1. trigonal Ag2 Rb1 S4 Sb1 [P3221, no. 154]: LDA theoretical least direct gap 0.52 eV
2. hexagonal Ba4 Cl2 Ge3 S9 [P63, no. 173], after r2SCAN+rVV10 structural relaxation: mBJ theoretical least direct gap 3.68 eV; vs experiment: band gap 2.91 eV (hexagonal)
3. chalcopyrite MgSiP2 [I-42d, no. 122], with r2SCAN cell and atomic positions: QSGW theoretical least direct gap 2.65 eV; vs experiment: band gap 2.03 eV (chalcopyrite, 298 K, pseudodirect, E perpendicular to c, photoconductivity)
4. tetragonal Mn3 O4 [I41/amd, no. 141], r2SCAN+U relaxed structure: r²SCAN0 theoretical least direct gap 3.85 eV
5. YInO3 [P63cm]: r²SCAN+D4 theoretical least direct gap 2.89 eV
6. CsCu2I3 [Cmcm], on the r2SCAN+rVV10 structure: HSE06 with spin-orbit coupling theoretical least direct gap 3.11 eV
7. layered perovskite Sr2Nb2O7 [Cmc21, no. 36]: PBE0 theoretical least direct gap 5.18 eV; vs experiment: band gap 4.0 eV (layered perovskite)
8. orthorhombic Ba1 Hg1 Se2 [Pmc21, no. 26]: B3LYP theoretical least direct gap 1.98 eV; vs experiment: band gap 1.56 eV (optical diffuse reflectance spectroscopy)